Calculated properties

KRbSrZn₂Se₄ (space group Cm) by HSE06 → computed lowest direct bandgap 2.686 eV
CdHg₂ZnTe₄ (space group Pm) by PBEsol → volume per atom 32.7 Å^3/atom
Zn₃PbTe₄ (space group P-43m) by PBEsol → ΔE_f -0.24 eV/atom
Zn₃CdSe₄ (space group Amm2) by r²SCAN → max. Γ phonon freq. (computed cell) 224.2 cm⁻¹, enthalpy of mixing ΔH_mix from the P42/mnm end members CdSe and ZnSe 15.47 meV atom⁻¹
LiAgTa2O6 (space group R3) by vdW-DF-cx → ΔE_f -2.46 eV/atom
rock-salt SrO (space group Fm-3m), +2.4% biaxial strain in the (110) plane by HSE06 → computed electronic band gap 4.69 eV [measured: unstrained SrO (rocksalt, Fm-3m): band gap 6.1 eV (powder, O K-edge XES and XAS)]
Ti₅Pb (space group P2/m) by PET-OMAD-S (machine-learned potential) → max. Γ phonon freq. (computed cell) 249.3 cm⁻¹
NiCu₃In₂ (space group P-3m1) by SCAN+rVV10 → electronic density of states near the Fermi level (within about 0.2 eV) 0.297 states/eV per atom